* trigonal BaCd2P2 (space group P-3m1), +1.5% biaxial strain parallel to (11-20): r2SCAN lattice constant a 4.467 Å, lattice constant c 7.715 Å, density 5.346 g/cm³, mean distance to the nearest neighbour 2.795 Å, shortest distance from Cd to its first shell of neighbours 2.672 Å, longest distance from Cd to its first shell of neighbours 2.790 Å [observed: unstrained BaCd2P2 (P-3m1): a = 4.402 Å (powder, Guinier X-ray diffraction)]
* tetragonal Cu2GeV (space group I4/mmm), uniaxial strain ∥ [110]: +1%: r2SCAN lattice constant a 3.604 Å, lattice constant c 7.996 Å, density 8.015 g/cm³, mean distance to the nearest neighbour 2.537 Å, shortest distance from Ge to its first shell of neighbours 2.537 Å, longest distance from Ge to its first shell of neighbours 2.691 Å
* orthorhombic Au2Cr (space group Pnma), 12 GPa: PBEsol lattice constant a 4.805 Å, lattice constant b 4.548 Å, lattice constant c 8.255 Å, density 16.42 g/cm³, mean distance to the nearest neighbour 2.713 Å, shortest distance from Au to its first shell of neighbours 2.694 Å
* tetragonal silver zinc tin sulfide (space group I-42m): r2SCAN lattice constant a 5.481 Å, lattice constant c 12.18 Å, density 4.791 g/cm³, mean distance to the nearest neighbour 2.410 Å [observed: a = 5.786, c = 10.829 Å (pirquitasite, stannite type); Ag2ZnSnS4 (pirquitasite, I-4): density = 4.822 g/cm³ (calculated from X-ray cell, X-ray diffraction)]
* rhombohedral CN4NbZr4 (space group R3m), +3.6% biaxial strain parallel to (0001): r2SCAN lattice constant a 3.359 Å, lattice constant c 38.48 Å, density 6.965 g/cm³, mean distance to the nearest neighbour 2.311 Å, shortest distance from Zr to its first shell of neighbours 2.294 Å, longest distance from Zr to its first shell of neighbours 2.370 Å
* orthorhombic CaPdSn2 (space group Cmcm), 2 GPa: r2SCAN lattice constant a 4.424 Å, lattice constant b 11.06 Å, lattice constant c 7.401 Å, density 7.044 g/cm³, mean distance to the nearest neighbour 2.834 Å, shortest distance from Ca to its first shell of neighbours 3.026 Å [observed: CaPdSn2 (Cmcm): a = 4.427, b = 11.138, c = 7.456 Å (X-ray diffraction, on the paper's own axes)]
* triclinic C8H8O2Te2 (space group P-1): r2SCAN+D3(BJ) lattice constant a 3.872 Å, lattice constant b 5.852 Å, lattice constant c 10.39 Å, density 2.817 g/cm³, mean distance to the nearest neighbour 1.243 Å, shortest distance from O to its first shell of neighbours 1.242 Å
* tetragonal CoFe4NiPt6 (space group P4/mmm): PBEsol lattice constant a 2.676 Å, lattice constant c 44.25 Å, density 15.84 g/cm³, mean distance to the nearest neighbour 2.636 Å, shortest distance from Ni to its first shell of neighbours 2.624 Å, longest distance from Ni to its first shell of neighbours 2.676 Å
* tetragonal AlCu3Ni (space group I4mm), 2.5 GPa: r2SCAN lattice constant a 2.928 Å, lattice constant c 13.47 Å, density 7.944 g/cm³, mean distance to the nearest neighbour 2.456 Å, shortest distance from Cu to its first shell of neighbours 2.445 Å, longest distance from Cu to its first shell of neighbours 2.928 Å
* hexagonal lead(II) sulfide (space group P63mc), -1% biaxial strain parallel to (0001): r2SCAN+rVV10 lattice constant a 3.939 Å, lattice constant c 17.48 Å, density 6.768 g/cm³, mean distance to the nearest neighbour 2.675 Å, shortest distance from Pb to its first shell of neighbours 2.675 Å, longest distance from Pb to its first shell of neighbours 2.675 Å [observed: unstrained PbS (Fm-3m): density = 7.5 g/cm³ (300 K)]
* monoclinic hafnium triselenide (space group P21/m), -3% biaxial strain parallel to (001): r2SCAN+D3(BJ) lattice constant a 5.230 Å, lattice constant b 3.605 Å, lattice constant c 9.568 Å, density 7.712 g/cm³, mean distance to the nearest neighbour 2.526 Å, shortest distance from Hf to its first shell of neighbours 2.690 Å [observed: HfSe3 (P21/m): a = 5.379 Å (295 K, powder X-ray diffraction, on the paper's own axes)]
* rhombohedral Au4B (space group R-3m), -1.6% biaxial strain parallel to (0001): r2SCAN lattice constant a 5.972 Å, density 16.43 g/cm³, mean distance to the nearest neighbour 2.350 Å, shortest distance from B to its first shell of neighbours 2.212 Å, longest distance from B to its first shell of neighbours 2.235 Å, strain normal to the (0001) plane 2.197 %
* cubic AgCl6Fr2 (space group Fm-3m), 6 GPa: r2SCAN lattice constant a 9.649 Å, density 5.668 g/cm³, mean distance to the nearest neighbour 2.638 Å, shortest distance from Cl to its first shell of neighbours 2.417 Å, longest distance from Cl to its first shell of neighbours 2.417 Å, change in volume -20.09 %
* rhombohedral AgF6Pt (space group R-3), initially R-3: r2SCAN lattice constant a 5.066 Å, lattice constant c 14.68 Å, density 6.365 g/cm³, mean distance to the nearest neighbour 1.977 Å, shortest distance from Pt to another atom 1.935 Å
* Ag2HgSnS2Te2 (space group C2): r2SCAN lattice constant a 13.76 Å, lattice constant b 6.087 Å, lattice constant c 6.091 Å, density 6.145 g/cm³, mean distance to the nearest neighbour 2.576 Å, β of the conventional cell 115.2 °
* monoclinic benzene chromium tricarbonyl (space group P21/m), 3 GPa: HSE06+D3 lattice constant a 5.682 Å, lattice constant b 10.37 Å, lattice constant c 6.205 Å, density 1.965 g/cm³, mean distance to the nearest neighbour 1.141 Å, shortest distance from C to its first shell of neighbours 1.075 Å [observed: C9H6CrO3 (P21/m): a = 6.023, b = 10.94, c = 6.517 Å (single crystal, 100 K, single-crystal X-ray diffraction, on the paper's own axes)]
* orthorhombic In2Ir (space group Fddd), -1.5% biaxial strain parallel to (001): r2SCAN lattice constant a 5.279 Å, lattice constant b 9.747 Å, lattice constant c 18.29 Å, density 11.91 g/cm³, mean distance to the nearest neighbour 2.724 Å, shortest distance from In to its first shell of neighbours 2.699 Å
* YAgTeSe (space group P2/m): r2SCAN lattice constant a 6.958 Å, lattice constant b 4.259 Å, lattice constant c 7.276 Å, density 6.221 g/cm³, mean distance to the nearest neighbour 2.846 Å, β of the conventional cell 93.01 °
* orthorhombic Ag3F6K (space group Cmmm): r2SCAN lattice constant a 7.868 Å, lattice constant b 11.62 Å, density 4.831 g/cm³, mean distance to the nearest neighbour 2.172 Å
* triclinic C6H4F8N2O6 (space group P-1): HSE06+D3 lattice constant a 5.022 Å, lattice constant b 6.321 Å, lattice constant c 9.010 Å, density 2.086 g/cm³, mean distance to the nearest neighbour 1.260 Å, shortest distance from O to its first shell of neighbours 1.199 Å
* WTiO4 (space group I41md), +0.8% biaxial strain in the (001) plane: r2SCAN lattice constant a 6.778 Å, lattice constant c 5.757 Å, density 7.426 g/cm³, mean distance to the nearest neighbour 1.973 Å, shortest distance from Ti to its first shell of neighbours 1.972 Å, longest distance from Ti to its first shell of neighbours 2.092 Å
* Ni5Sn (space group Cmmm), +2% biaxial strain in the (001) plane: r2SCAN lattice constant a 3.750 Å, lattice constant b 10.82 Å, lattice constant c 3.547 Å, density 9.507 g/cm³, mean distance to the nearest neighbour 2.474 Å, shortest distance from Ni to its first shell of neighbours 2.422 Å
* orthorhombic Al2CoPd6 (space group Fmmm): PBEsol lattice constant a 3.986 Å, lattice constant b 10.41 Å, lattice constant c 12.03 Å, density 10.00 g/cm³, mean distance to the nearest neighbour 2.537 Å, shortest distance from Al to its first shell of neighbours 2.515 Å
* W6Si3C2N (space group P2), -0.5% biaxial strain in the (001) plane: r2SCAN lattice constant a 4.098 Å, lattice constant b 6.107 Å, lattice constant c 6.408 Å, density 13.12 g/cm³, mean distance to the nearest neighbour 2.268 Å, shortest distance from C to its first shell of neighbours 2.168 Å
* LaNd2SnO (space group P4/mmm), -1% biaxial strain in the (001) plane: PBEsol lattice constant a 4.811 Å, lattice constant c 5.022 Å, density 8.031 g/cm³, mean distance to the nearest neighbour 2.626 Å, shortest distance from O to its first shell of neighbours 2.405 Å, longest distance from O to its first shell of neighbours 2.511 Å
* Ru3CoAl4 (space group I4/mmm), +0.5% biaxial strain in the (110) plane: r2SCAN lattice constant a 4.166 Å, lattice constant c 11.89 Å, density 7.568 g/cm³, mean distance to the nearest neighbour 2.549 Å, shortest distance from Al to its first shell of neighbours 2.542 Å, longest distance from Al to its first shell of neighbours 3.031 Å
* cubic GeO4Sc2 (space group Fd-3m), 8 GPa: HSE06 lattice constant a 8.883 Å, density 4.293 g/cm³, mean distance to the nearest neighbour 2.107 Å, shortest distance from Sc to its first shell of neighbours 2.101 Å, longest distance from Sc to its first shell of neighbours 2.101 Å, change in volume -4.918 %
* triclinic ordered Mg0.5Hg0.5Se (space group P1): HSE06 lattice constant a 4.307 Å, lattice constant b 7.380 Å, lattice constant c 7.436 Å, density 5.711 g/cm³, mean distance to the nearest neighbour 2.599 Å
* monoclinic MgO3Sn2 (space group C2/m), -1% biaxial strain parallel to (001): HSE06+D3 lattice constant a 9.718 Å, lattice constant b 5.333 Å, lattice constant c 8.175 Å, density 5.211 g/cm³, mean distance to the nearest neighbour 2.057 Å, shortest distance from Mg to its first shell of neighbours 2.002 Å
* trigonal C2Mo3N3Ta2 (space group P3m1): r2SCAN lattice constant a 2.926 Å, lattice constant c 14.23 Å, density 11.26 g/cm³, mean distance to the nearest neighbour 2.187 Å
* monoclinic ordered MgGeP1.5As0.5 (space group Pm), uniaxial strain ∥ [001]: -3%: r2SCAN lattice constant a 6.815 Å, lattice constant b 8.234 Å, lattice constant c 6.682 Å, density 3.321 g/cm³, mean distance to the nearest neighbour 2.361 Å, shortest distance from Ge to its first shell of neighbours 2.223 Å
* monoclinic ordered Sc2MnFeSi1.5Ge0.5 (space group Pm), +3% biaxial strain parallel to (010): r2SCAN lattice constant a 6.878 Å, lattice constant b 3.694 Å, lattice constant c 7.905 Å, density 4.615 g/cm³, mean distance to the nearest neighbour 2.581 Å, shortest distance from Ge to its first shell of neighbours 2.532 Å